Simulation summary

SrS2 (I4/mcm) by r2SCAN → volume 24.1 Å³/atom
TaNbN2 (P-62m) by SevenNet-0 (machine-learned potential) → shear modulus (Hill average) 151.8 GPa, Young's modulus (Hill average) 394.4 GPa, elastic constant C11 476.3 GPa, elastic constant C12 216.1 GPa, elastic constant C13 214.0 GPa, elastic constant C33 758.4 GPa
HfZrO4 (I4_1/a) by PET-MAD-S 1.6 (machine-learned potential) → volume 11.2 Å³/atom
1T-SnSe2 (P-3m1) by LDA → volume 24.5 Å³/atom [experimental value: volume = 25.74 Å³/atom (diffraction)]
KS (P6_3/mmc) by GW (G0W0 from PBEsol) → theoretical band gap 3.63 eV
NbSnSe2Te2 (P-6m2), at 3 GPa by PBE → density of states within about 0.2 eV of the Fermi level 0.506 states/eV per atom
Y2PtZn (P4/mmm), +0.5% biaxial strain in the (001) plane by PW91 → density of states within about 0.2 eV of the Fermi level 0.597 states/eV per atom, mean Fermi velocity 4.684 10⁵ m/s
tetragonal rutile SnO2, +2% biaxial strain in the (001) plane by MACE-MPA-0 (machine-learned potential) (remark: without LO-TO splitting) → highest zone-center phonon 675 cm-1 [experimental value: unstrained SnO2 (rutile, P42/mnm): highest zone-centre phonon = 777 cm⁻¹ (single crystal, B2g mode)]
NiZnInBi (P3m1), +1% biaxial strain in the (0001) plane by LDA → volume 19.5 Å³/atom
Pb2ZrSnO6 (P4/mmm) by PBE → volume 14.4 Å³/atom
Mg3Zn5O8 (Pm) by rigid-ion Morse (force field) → volume 12.3 Å³/atom
CuCo2AlO4 (C2/m) by TPSS → volume 10.1 Å³/atom
Cd3SeTe2 (P3m1) by PBEsol (remark: without LO-TO splitting) → highest zone-center phonon 181 cm-1
CrRh3 (Pm-3m) by PBEsol → density of states within about 0.2 eV of the Fermi level 0.911 states/eV per atom, mean Fermi velocity 4.756 10⁵ m/s, spin polarisation near the Fermi level 39.81 %, largest spin moment on one atom 1.663 μB
rock-salt NbC (Fm-3m) by vdW-DF-cx → bulk modulus 315 GPa [experimental value: bulk modulus = 300 GPa (room-temperature experiment of Brown et al. 1966)]
GaB3As4 (P3m1) by MACE-MPA-0 (machine-learned potential) → bulk modulus 107 GPa